compound  space group  case  experimental value  method  remark  result
TiVSi4  F222  (110) surface, 6.0 Å film  -  AM05  doubtful: it includes the strain energy of another functional's geometry  surface energy per unit area 2.79 J/m²
NiIr  P4/mmm, no. 123  -  -  DFT (PBEsol)  doubtful: the cell and its end members may not have kept one structure  enthalpy of mixing ΔH_mix with respect to pure Fm-3m iridium and Fm-3m nickel 43.45 meV per atom
r-boron nitride  R3m, no. 160  -  optical gap 5.95 eV (3-layer polytype, 8 K, micro-photoluminescence)  rVV10  -  calculated maximum bandgap in the neighbourhood of the Fermi energy 4.087 eV; calculated energy gap between occupied and unoccupied states 4.087 eV
rock-salt PbS  Fm-3m  (001) surface, 5.9 Å film  PbS (Fm-3m): electron affinity 4.6 eV (300 K)  DFT (PBE)  -  electron affinity 2.61 eV
(11-20) Al3P2As surface  P3m1, no. 156  5.9 Å thick film  -  PBE+D3(BJ)  -  electron affinity 5.13 eV
(1 0 0) Ba2Sb surface  I4/mmm, no. 139  10.6 Å thick film  -  PET-OMAD-S (machine-learned potential)  -  surface energy per unit area 0.27 J/m²
HfZrN2  P4/mmm  (110) surface, 9.0 Å film  -  DFT (LDA)  -  density of electronic states g(E) within roughly 0.2 eV on either side of the Fermi level 0.363 states/eV per atom
beta-manganese pyrovanadate  C2/m, no. 12  neutral point defect Va_V, 33-atom host supercell, chemical potentials taken from the elemental phases  -  DFT (r2SCAN)  not the ground state; doubtful: it includes the strain energy of another functional's geometry  formation enthalpy 8.14 eV
Sn2GeN4  P21/m  -  -  DFT (r2SCAN)  -  average nearest-neighbor distance around Ge (CN = 4) 1.869 Å; average nearest-neighbor distance around Sn (CN = 4) 2.026 Å
NiHfO3  R-3  -  -  DFT (PBE)  doubtful  heat of formation -2.21 eV atom⁻¹
BiSb3Te6  Cm, no. 8  -  -  PBE+D3(BJ)  -  cell length a 7.448 Å; unit cell dimension b 4.300 Å; unit cell dimension c 20.13 Å
CoPdGe2  Pmn21, no. 31  -  -  DFT (PBE)  -  density of electronic states g(E) within roughly 0.2 eV on either side of the Fermi level 0.371 states/eV per atom
Zr2TaTiSi8  C222, no. 21  -  -  PET-OMat-S (machine-learned potential)  -  heat of formation -0.50 eV atom⁻¹
reidite (ZrSiO4)  I41/a  (001) surface, 5.3 Å film  -  DFT (PBE)  -  electron affinity 3.30 eV
CSi3  Pm, no. 6  point defect As_Si (site 9 of 9), sublattice concentration 1/18  -  DFT (LDA)  doubtful: it includes the strain energy of another functional's geometry  substitution energy E_sub 1.41 eV
HfSn2S5Se  P3m1  Sb substituting for Se, 1 in 4  -  DFT (LDA)  doubtful  M_tot per cell 0.001 μB; maximum local spin moment 0.000 μB
NiSi2  Fm-3m  (111) surface, 6.3 Å film  -  WC  doubtful: it includes the strain energy of another functional's geometry  surface energy per unit area 1.21 J/m²
Ge2SiC  P3m1  Sb substituting for Ge (next to 1 C), 1 in 18  -  PBE+D3(BJ)  -  density of electronic states g(E) within roughly 0.4 eV on either side of the Fermi level 0.186 states/eV per atom
Sn2Ge2SSe3  Pm, no. 6  2D form, 1-layer  -  DFT (PBE)  -  electron band mass 0.21 m_e
(11-20) LaCo2Ge surface  R-3m, no. 166  8.1 Å thick film  -  DFT (PBE)  -  vacuum work function 3.47 eV
(1 0 0) PdNi surface  C2/m, no. 12  12.8 Å thick film  -  DFT (PBEsol)  -  surface energy per unit area 1.86 J/m²
(0 1 0) W3Mo2 surface  Fmmm, no. 69  8.9 Å thick film  -  RPBE  doubtful: it includes the strain energy of another functional's geometry  surface energy per unit area 3.07 J/m²
Bi4Te2Se  R-3m  (11-20) surface, 11.0 Å film  -  SevenNet-0 (machine-learned potential)  -  surface energy per unit area 0.27 J/m²
In4ScAlN6  P3m1, no. 156  -  -  hybrid DFT (HSE06)  -  calculated band gap 1.72 eV
InGa6Sb7  Imm2, no. 44  point defect Se_Sb (site 2 of 4), 14.3% Se substitution  -  TPSS  doubtful  M_tot per cell 0.012 μB; maximum local spin moment 0.003 μB
(0 1 0) ZrW2TiC4 surface  C2/m, no. 12  7.8 Å thick film  -  DFT (PBE)  -  vacuum work function 3.85 eV
HfSTe  P3m1, no. 156  2D form, 1-layer  -  PBE+D3(BJ)  -  average nearest-neighbor distance ⟨d_NN⟩ 2.655 Å; vertical distance between the top and bottom atoms 3.219 Å; cell length a 3.763 Å
indium phosphide (InP)  -  -  band gap 1.35 eV (sphalerite, at Γ)  hybrid DFT (HSE06)  -  calculated band gap 1.05 eV
(1 0 0) Si3GeSn2 surface  Imm2, no. 44  8.2 Å layer with hydrogen surface passivation  -  PET-MAD-S 1.6 (machine-learned potential)  -  surface formation energy with respect to the bulk and H2 molecules 0.338 J/m²
SnSiO4  P-421m, no. 113  -  -  DFT (PBEsol)  -  cell length a 4.473 Å; unit cell dimension c 5.941 Å; ρ_calc 5.889 g/cc; average nearest-neighbor distance ⟨d_NN⟩ 1.835 Å; smallest interatomic separation 1.796 Å
InGa3As4  Amm2, no. 38  neutral point defect Va_As (next to 2 Ga and 2 In), 32-site supercell  -  r2SCAN+D3(BJ)  -  M_tot per cell 0.956 μB; maximum local spin moment 0.082 μB
Ge7C  P-43m, no. 215  neutral point defect Va_C, 32-site supercell  -  DFT (PBEsol)  -  average outward breathing displacement of the defect's nearest neighbours -0.206 Å; maximum atomic displacement in the host lattice 0.206 Å